DFT results

Compound, Space group, System, observed, Functional, Remark, Result
SrTiN2, P4/nmm, -, "band gap = 1.63 eV (polycrystal, optical absorption edge)", vdW-DF3-opt2, -, calculated minimum vertical band gap 0.864 eV
(11-20)-oriented B4PAsSb2 surface, R3m, d_slab = 8.7 Å, -, HSE06, doubtful: it includes the strain energy of another functional's geometry, E_surf 1.29 J/m²